Calculated properties

Calculations on a nanosheet of Ta1 Te4 W1 (space group Cm) (layer count 1) with PBEsol yield a work function of 4.85 eV.
Calculations on a thin film exposing the (001) face of Au1 Bi2 Cu1 Fe2 (thickness ≈ 8 Å, P substituted for the outermost Bi) with PBEsol yield a work function of 4.39 eV.
Calculations on an orthorhombic nickel germanide(100) slab (10.7 Å slab) with PBEsol yield a work function of 4.73 eV.
Calculations on phosphorus on the sulfur site (site 1 of 3) in a sheet of ordered Hf₀.₅Zr₀.₅S₁.₅Se₀.₅ (8.33% P substitution) with PBE (remark: doubtful: the k-mesh, or the interpolation on it, may be too coarse) yield a work function of 6.06 eV.
With PBE+D3(BJ), we obtain for a sheet of NbMoS3Se (space group Cm) (2 layers) (remark: doubtful) a work function of 5.97 eV.
With PBEsol, we obtain for a Bi1 Se1 Th1(001) slab (space group P4/nmm) (8.7 Å slab) a work function of 3.28 eV.
Calculations on a (100) slab of niobium diphosphide (NbP₂) (space group C2/m) (3.9 Å slab) with PBE yield a work function of 3.95 eV.
Calculations on a trigonal tellurium(101̄1) slab (8.4 Å slab) with r2SCAN yield a work function of 5.46 eV. Experiment gives Te (hexagonal, P3121) a work function of 4.95 eV.
Calculations on a thin film exposing the (001) face of Pt1 Zr1 (thickness ≈ 8 Å, Si substituted for the outermost Pt) with PBEsol yield a work function of 3.97 eV.
Calculations on the (001) surface of rutile VO2 (space group P42/mnm) (5.6 Å film) with PBEsol yield a work function of 4.80 eV. When VO2 (P21/c) is measured, the work function is 4.81 eV.
With optB88-vdW, we obtain for a (001) slab of platinum diarsenide (PtAs₂) (space group C2/m) (11.0 Å slab) a work function of 4.63 eV.
With PBEsol, we obtain for the (0001) surface of D019 MgCd3 (space group P63/mmc) (5.0 Å film) a work function of 4.16 eV.
Calculations on an ordered NiGe₀.₅Si₀.₅(010) slab (space group Pmc2₁) (5.6 Å slab) with LDA yield a work function of 4.74 eV.
With PBEsol, we obtain for the (100) surface of In (space group I4/mmm) (11.5 Å film) a work function of 3.97 eV. Experimentally, In (I4/mmm) has a work function of 4.15 eV (polycrystal).
With r²SCAN+rVV10, we obtain for a nanosheet of CdI2-type iron(II) bromide (N = 3 layers) a work function of 5.24 eV.
Calculations on the (11-20) surface of Ca2N (space group R-3m) (8.9 Å film) with PBEsol yield a work function of 2.36 eV. When Ca2N (R-3m) is measured, the work function is 3.5 eV (photoemission).
With PBE, we obtain for an In1 Li1 O1(110) slab (space group P4/mmm) (4.3 Å slab) a work function of 3.74 eV.
With PBEsol, we obtain for the (001) surface of TiAu2 (space group I4/mmm) (8.5 Å film) a work function of 5.24 eV.
With rVV10, we obtain for a B2 Cr1 W1(010) slab (space group Amm2) (6.1 Å slab) (remark: doubtful) a work function of 4.98 eV.
Calculations on a Cd1 Ti2(110) slab (space group I4/mmm) (6.1 Å slab) with PBE yield a work function of 3.75 eV.
With PBE+D4, we obtain for an Al2 C1 S1(112̄0) slab (space group R3̄m) (8.0 Å slab) a work function of 4.83 eV.
With PBE, we obtain for silicon on the antimony site (3-fold site) in a sheet of ordered BiSbSe₀.₅TeS₁.₅ (12.5% Si substitution) a work function of 4.73 eV.
With PBEsol, we obtain for a B2 Co1 Fe2 Ni1(110) slab (space group Fmm2) (7.2 Å slab) a work function of 4.32 eV.
Calculations on a nanosheet of S4 Sn1 Ti1 (space group P2/m) (N = 2 layers) with LDA yield a work function of 6.54 eV.
Calculations on an Al1 Rh1 Th1(101̄0) slab (space group P6̄2m) (12.3 Å slab) with r2SCAN yield a work function of 2.81 eV.
With vdW-DF-C09, we obtain for a C1 N1 Nb2(112̄0) slab (space group P3m1) (8.3 Å slab) a work function of 3.78 eV.
Calculations on an O4 Ru1 Ti1(100) slab (space group P4̄2₁m) (9.3 Å slab) with LDA yield a work function of 6.52 eV.
Calculations on the (010) surface of LiMg2Sn (space group Cm) (6.7 Å film) with LDA yield a work function of 4.19 eV.
Calculations on a thin film exposing the (101̄0) face of Ag3 In1 (thickness ≈ 8 Å, Sb substituted for the outermost In) with PBEsol yield a work function of 4.56 eV.
Calculations on a Mo1 P3 Ta1 W1(010) slab (space group Amm2) (9.7 Å slab) with r2SCAN yield a work function of 4.46 eV.
With PBEsol, we obtain for antimony on the tin site (site 2 of 2) in a sheet of ordered Sn₀.₇₅Si₀.₂₅S₂ (substituted fraction x = 1/6) a work function of 5.73 eV.
With MS2, we obtain for an ordered Ta₀.₅Nb₀.₅Sb(100) slab (space group Imm2) (9.2 Å slab) a work function of 4.60 eV.